Compound & Symmetry & Case & Functional & Remark & Result & experiment \\
\hline
Ag2SrAs2 & P4/nmm & - & DFT-PBEsol & - & mean density of states in a window of roughly ±0.2 eV centred on E_F 0.304 states/eV per atom & - \\
ordered Ga0.5Al0.5P0.5Sb0.5 & P3m1 & - & PET-OMat-S (machine-learned potential) & without LO-TO splitting & highest-frequency Γ mode without LO–TO splitting 396 cm⁻¹ & - \\
Ta5ZrC6 & P-3m1 & Se_C (site 1 of 3), site fraction 1/24 & DFT-r2SCAN & - & mean density of states in a window of roughly ±0.4 eV centred on E_F 0.259 states/eV per atom & - \\
SrI2 & Pnma & - & DFT-PBE & - & average volume per atom 44.9 A^3/atom & volume 42.38 Å³/atom (diffraction) \\
NaCl-type yttrium monobismuthide (001) surface & - & t_film = 9.5 Å & r2SCAN+rVV10 & doubtful: it includes the strain energy of another functional's geometry & E_surf 0.68 J m⁻² & - \\
BaB2S4 & Cc & neutral B_i, 28-atom supercell, referenced to the pure elements & MACE-MPA-0 (machine-learned potential) & - & defect formation enthalpy ΔH_f 1.89 eV & - \\
ordered LiAl0.75Ga0.25O2 & P1 & - & DFT-r2SCAN & - & theoretical VBM–CBM gap 5.29 eV & - \\
Sr2HfTiO6 & I4/m & (100) surface, 8.5 Å film & DFT-PBE & - & ionization energy 6.01 eV & - \\
ScGe2SbTe5 & P3m1 & neutral O_i, 36-atom supercell, referenced to the pure elements & rVV10 & - & defect formation enthalpy ΔH_f -2.14 eV & - \\
Al2AsBi & R3m & - & DFT-PBEsol & - & average volume per atom 27.2 A^3/atom & - \\
Mo2W (0001) surface & P-3m1 & t_film = 13.6 Å & EAM (force field) & - & E_surf 2.89 J m⁻² & - \\
ordered Ga0.5Al0.5Sb0.25As0.75 & R3m & - & DFT-PBE & - & average volume per atom 25.1 A^3/atom & - \\
TiMoTe4 & C2/m & sheet, 1 layer & rev-vdW-DF2 & - & ΔH_f -0.29 eV/atom & - \\
GaTiSb (100) surface & Fdd2 & t_film = 4.0 Å & DFT-PBE & - & E_surf 0.97 J m⁻² & - \\
Sn2AuSb2 (001) surface & C2/c & t_film = 13.0 Å & DFT-PBEsol & - & work function 4.17 eV & - \\
ordered AlP0.5As0.5 (010) surface & Cm & t_film = 11.9 Å & DFT-PBE & - & E_surf 0.79 J m⁻² & - \\